When BaSrTi2O6 (alloy, Pm-3m) is measured, the smallest direct gap is 3.96 eV (film, optical transmittance). With PBE0, we obtain for BaSrTi$_2$O$_6$ (Cm, #8) (+4.5% (001) biaxial strain) a computed minimum direct energy gap of 5.254 eV. Calculations on Cd4PTe2Br (Pmm2) (+2.4% uniaxial strain along [100]) with HSE03 yield a computed minimum direct energy gap of 0.965 eV. Experimentally, unstrained InP (F-43m) has a band gap of 1.34 eV (298 K). Calculations on zinc-blende InP (F-43m) (+3.6% shear strain between [110] and [001]) with revPBE yield a computed minimum direct energy gap of 0.324 eV. With HSE06@PBE, we obtain for MgCd$_4$Zn$_3$O$_8$ (Pm, #6) a computed minimum direct energy gap of 1.796 eV. As measured, AlAs (F-43m) has a smallest direct gap of 3.13 eV (Gamma-Gamma). With HSE06, we obtain for zinc-blende AlAs (F-43m) a computed minimum direct energy gap of 2.897 eV. With HSE03, we obtain for a sheet of BiSbSe2Te a computed minimum direct energy gap of 1.508 eV. Calculations on Na$_2$TaNO$_6$ (R32, #155) with HSE06@PBE yield a computed minimum direct energy gap of 3.542 eV. With PBE, we obtain for YInN$_2$ (P4/nmm, #129) (+1.6% [110] uniaxial strain, lateral dimensions fixed) a computed minimum direct energy gap of 0.813 eV.